InGaS$_3$ [R3c, No. 161], (11$\bar{2}$0) face, 9.7 Å film by PW91 (remark: doubtful: it includes the strain energy of another functional's geometry) => surface energy 0.4 J/m2
SrBiO2Br [Cmcm], (100) surface, 5.9 Å film by GGA-PBE => valence band maximum below the vacuum level 6.2 eV
FeCoB$_2$ [Pmn2$_1$, No. 31], (100) face, 9.0 Å film by GGA-PBE => magnetization M 0.3 μB/atom
TaMoSe$_2$Te$_2$ [P3m1, No. 156], neutral point defect $\mathrm{Te_{Se}}$ (next to 3 Mo), 24-atom cell, from the pure elements by r²SCAN+rVV10 => formation enthalpy 0.5 eV
Hg$_4$TeSe$_3$ [P$\bar{4}$3m, No. 215] by GGA-PBE (remark: doubtful) => Hill shear modulus 11.12 GPa, aggregate Young's modulus Y (VRH) 30.52 GPa, Poisson's ratio (Voigt–Reuss–Hill average) 0.373, isotropic aggregate V$_P$ 2.702 km/s, transverse elastic wave velocity in the polycrystal 1.217 km/s, elastic Debye temperature θ$_D$ 128.4 K
ZrMoS$_4$ [P$\bar{6}$m2, No. 187] by optB86b-vdW => N(E) within ~0.4 eV of E$_F$ 0.187 states/eV per atom
Pb$_7$S$_6$Se [C2/m, No. 12], (110) face, 8.3 Å film by LDA => calculated smallest valence-to-conduction band gap at the same k-point 1.114 eV
hexagonal close-packed aluminum, (11$\bar{2}$0) face, 9.9 Å film by SCAN => N(E) within ~0.2 eV of E$_F$ 0.470 states/eV per atom
TaRuCoAl [P4mm, No. 99], (110) face, 6.6 Å film by GGA-PBE => average nearest-neighbour interatomic distance 2.546 Å, film thickness measured between the outermost atomic centers 4.606 Å, smallest interatomic separation 2.428 Å
VZn$_3$ [Pm$\bar{3}$m, No. 221], neutral point defect $\mathrm{v_{Zn}}$, 32-atom cell, V-rich by MACE-MPA-0 (machine-learned potential) => formation enthalpy 1.5 eV
stishovite (silica) [P4$_2$/mnm, No. 136], (001) face, 8.1 Å film by revPBE => calculated E$_g$ 2.5 eV [experiment: bulk SiO2 (P42/mnm): optical gap = 8.75 eV (single crystal, 290 K, optical absorption threshold)]
beta-cobalt, (111) face, 12.0 Å film by PET-OMat-S (machine-learned potential) => surface energy 2.1 J/m2 [experiment: Co (Fm-3m): mean surface energy = 2.282 J/m² (high temperature, near melting point)]
LuNbO$_4$ (lutetium niobate) [P2/c, No. 13], (001) face, 10.4 Å film by HSE06@PBE => calculated smallest valence-to-conduction band gap at the same k-point 5.441 eV
Zn2SeTe [R3m], (11-20) surface, 4.1 Å film by GGA-PBEsol => surface energy 0.3 J/m2
Ga$_4$AlP$_4$As [Cm, No. 8], point defect $\mathrm{Si_{Ga}}$ (site 1 of 4), 1 in 12 by r²SCAN => lattice constant a 6.706 Å, b 3.894 Å, cell length c 15.92 Å, average nearest-neighbor distance at the 4-coordinate dopant site 2.280 Å, volume change per atom -0.707 %
LuScO$_3$ (lutetium scandate) [P3m1, No. 156], point defect $\mathrm{Al_{Sc}}$, 1 in 6 by LDA => lattice constant a 3.407 Å, cell length c 5.564 Å, average nearest-neighbor distance at the 4-coordinate dopant site 1.790 Å, volume change per atom -0.190 %
Bi$_2$InSbTe$_6$, neutral point defect $\mathrm{Sb_{Te}}$ (next to 1 Bi and 2 In) in a sheet, 20-atom cell by PBE0@PBE => calculated highest occupied to lowest unoccupied eigenvalue gap 0.783 eV, total magnetic moment per cell 0.976 Bohr magnetons, maximum spin magnetic moment on a single atom 0.150 Bohr magnetons
TaWS$_4$ [P$\bar{6}$m2, No. 187] by rev-vdW-DF2 => N(E) within ~0.4 eV of E$_F$ 0.333 states/eV per atom
O'3-NaNiO2 [C2/m] by vdW-DF-cx => magnetization M 0.2 μB/atom
ZrN (zirconium nitride), (10$\bar{1}$0) thin film, about 8 Å thick by vdW-DF-C09 => work function 2.7 eV
MgZn3O4 [P3m1], Fe substituting for Zn (site 2 of 3), 1 in 12 by GGA-PBEsol => substitution energy E$_{sub}$ 1.5 eV
NiAgCu4 [Cm] by GGA-PBE => smallest interatomic separation 2.536 Å
Tl$_6$TeO$_6$ [R$\bar{3}$, No. 148], (0001) face, 3.7 Å film by r²SCAN => calculated smallest valence-to-conduction band gap at the same k-point 3.795 eV
willemite-II silicon nitride, neutral point defect $\mathrm{O_{i}}$, 28-atom cell, N-rich by GGA-PBEsol => formation enthalpy 1.9 eV